First-principles data

According to DFT-PBEsol, Al₂AsP (R3m) (ε_biax = -3.6% in the (11-20) plane, all other strains zero) has a lowest zone-center optical phonon frequency (negative if imaginary) of 68.21 1/cm and an average high-frequency dielectric constant of 8.771. Measurements on CNNbTi (alloy, Fm-3m) find a Young's modulus of 460 GPa (sound velocity). At the PET-OMat-S (machine-learned potential) level, CNNbTi (P4/mmm) shows a G_Hill of 171.9 GPa, a modulus of elasticity (Hill average) of 429.9 GPa, a second-order elastic constant C11 of 497.3 GPa, a second-order elastic constant C12 of 218.3 GPa, a second-order elastic constant C13 of 136.3 GPa and a second-order elastic constant C33 of 609.2 GPa. According to r2SCAN+rVV10, NbAg (R-3m) has an atomic volume of 17.4 A^3/atom. According to DFT-PBEsol, Heusler Co2MnSb (Fm-3m) has a compression modulus of 179 GPa. At the PET-OMat-S (machine-learned potential) level, AsIn₃NP (P3m1) (uniaxial strain ε = +1.5% along [0001]) shows an atomic volume of 23.9 A^3/atom. According to SCAN, Se₈TaZr₃ (P2/m) has a calculated energy band gap of 0.00 eV. According to SevenNet-0 (machine-learned potential), Sn2PbSiO8 (P2) (remark: without LO-TO splitting) has a highest optical phonon frequency at Γ of 721 1/cm. When SiS2 (Ibam) is measured, the formation enthalpy is -250 kJ/mol (298 K, thermochemical tables). At the r2SCAN+D3(BJ) level, orthorhombic silicon disulfide (Ibam) shows a ΔH_f of -0.81 eV/atom.